Computed values

Task: estimate the RPBE result for ThAs(100) surface in Fm-3m (slab: large).
Answer: RPBE adsorption energy of O -1.109 eV

Q: What does r2SCAN+rVV10 give for Sc2CdO4 in Fd-3m?
A: The particle elongation (Gibbs–Wulff construction) is 1, the flatness of the crystal's equilibrium form is 1, the area fraction of the dominant facet family in the Wulff shape is 50 %, the area-weighted mean surface energy from the Wulff construction is 1.58 J m⁻², the 5 nm particle formation energy is -2.996 eV atom⁻¹ and the degree of sphericity of the equilibrium crystal habit is 0.936.

Q: What does GW (G0W0@r2SCAN) give for Ag3PS4 in Pmn2_1 (start: r²SCAN)?
A: The computed bandgap is 2.40 eV.
When it is measured, the band gap is 2.43 eV (powder, diffuse reflectance).

Q: What does r²SCAN give for MgAg2GeS4(110) surface in I-4?
A: The surface energy is 0.62 J m⁻².